First-principles data

| formula | space group | system | functional | result | expt. |
|---|---|---|---|---|---|
| rhombohedral TaCoSi | R-3m | - | HISS+SOC | mean atomic volume 15 Å3/atom | - |
| trigonal Ca2Zn2S3Se | P3m1 | - | PBEsol | theoretical minimum direct band gap 1.437 eV | - |
| rhombohedral Ca4As2HBr | R-3m | - | HSE06 | theoretical band gap 2.1 eV | - |
| ZrZnInAl | Pmmm | - | PBEsol | theoretical band gap 0.0 eV | - |
| CsKS | Pnma | - | SCAN | mean atomic volume 35 Å3/atom | - |
| RbSrSb | P63/mmc | - | r2SCAN | mh* (harmonic average over directions) 0.192 m_e; VRH shear modulus G 18.00 GPa; VRH-averaged elastic modulus E 43.77 GPa; elastic stiffness constant C11 52.19 GPa; elastic stiffness constant C12 18.89 GPa | - |
| ZnV2O6 | C2 | -2% uniaxial strain along [100] | HSE06 | theoretical minimum direct band gap 4.086 eV | unstrained ZnV2O6 (C2/m): smallest direct gap 2.6 eV (powder, diffuse reflectance) |
| rhombohedral SbTlF6 | R-3 | - | AM05 | lowest q = 0 optical phonon frequency ν_opt (minus sign if imaginary) 50.29 cm-1 | - |
| hexagonal Hf6CrSn2 | P-62m | +3.6% biaxial strain in the (10-10) plane | r2SCAN | density of electronic states g(E) within roughly 0.2 eV on either side of the Fermi level 0.710 states/eV per atom; total energy per atom referenced to zero strain 17.59 meV per atom; mean in-plane stress σ∥ (positive = tensile) 4.719 GPa | - |
| orthorhombic IrB | Cmcm | +3% biaxial strain in the (010) plane | HSEsol | density of electronic states g(E) within roughly 0.2 eV on either side of the Fermi level 0.067 states/eV per atom; total energy per atom referenced to zero strain 37.49 meV per atom; mean in-plane stress σ∥ (positive = tensile) 17.61 GPa | - |
| triclinic C6H12Cl2HgN4Te3 | P-1 | - | rVV10 | mh* (harmonic average over directions) 3.079 m_e | - |
| demicheleite-(Br) (BiSBr) | Pnma | - | r²SCAN+D3(BJ) | average electron effective mass 0.43 m_e | - |